Na1 Ta1 Te2 [P6<sub>3</sub>/mmc], (10-13) slab by r²SCAN+rVV10 (remark: may be polar) => surface energy 0.61 J/m²
Cs4Ca3I10 [I4/mmm] by an estimate of Ce³⁺'s light (r²SCAN+U ΔSCF and a learned potential's force constants, scaled to measurement) => estimated energy of Ce³⁺'s 5d-4f emission 2.96 eV
Bi1 Cs3 Se3 [P2<sub>1</sub>3] by r²SCAN+rVV10 => density 4.79 g/cm³, energy above competing phases -57 meV/atom, cohesive energy 3.01 eV/atom
Al1 Ca1 Gd2 Mg1 N1 O11 Si3 [F222], site: Gd3 by r²SCAN+U ΔSCF, scaled to measurement => estimated energy of Ce³⁺'s lowest 4f-5d absorption 2.14 eV
Ge1 Si1 Zr1 [Cmcm], (151) slab by DFT (PBEsol) => surface energy 1.59 J/m²
Ba2 S2 Se2 Si1 [P2<sub>1</sub>/m] by r²SCAN+rVV10 => volume 28.4 Å³ per atom
Al1 Ni1 Pt2 [I4/mmm] by r²SCAN+rVV10 => formation energy -0.67 eV per atom
La4Si2PO8Cl [P21/m], (100) surface by DFT (r2SCAN) => semilocal ionisation energy 4.17 eV, semilocal electron affinity 1.77 eV